First-principles data

1. ordered Pd4Te0.5S0.5 (P-4): PBEsol bulk modulus B 167 GPa
2. HfRuGa5 (P4/mmm): PBEsol bulk modulus B 122 GPa
3. trigonal barium disilicide (P-3m1), at 2 GPa: PBEsol bulk modulus B 67 GPa [lab value: BaSi2 (Pnma) at ambient pressure: bulk modulus = 27.9 GPa]
4. NaLiSrSiO4 (I-4): MACE-MPA-0 (machine-learned potential) bulk modulus B 82 GPa
5. Li2LaScTe4 (P2/m): PET-MAD-S 1.6 (machine-learned potential) bulk modulus B 34 GPa
6. Ni9FeSn2 (Immm): PBEsol bulk modulus B 196 GPa
7. cesium bromide (R3m): r2SCAN bulk modulus B 12 GPa [lab value: CsBr (Pm-3m): bulk modulus = 15.9 GPa (single crystal, 260 K, from single-crystal elastic constants)]
8. La2AgC (R-3m): MACE-MPA-0 (machine-learned potential) bulk modulus B 41 GPa
9. WMoSiGe3 (Amm2): PBEsol bulk modulus B 195 GPa
10. CuCd2GaTe4 (I-4): PBEsol bulk modulus B 48 GPa
11. NaLiTe (P4/nmm): LDA bulk modulus B 28 GPa
12. Ta5Mo (Cmmm): EAM (force field) bulk modulus B 200 GPa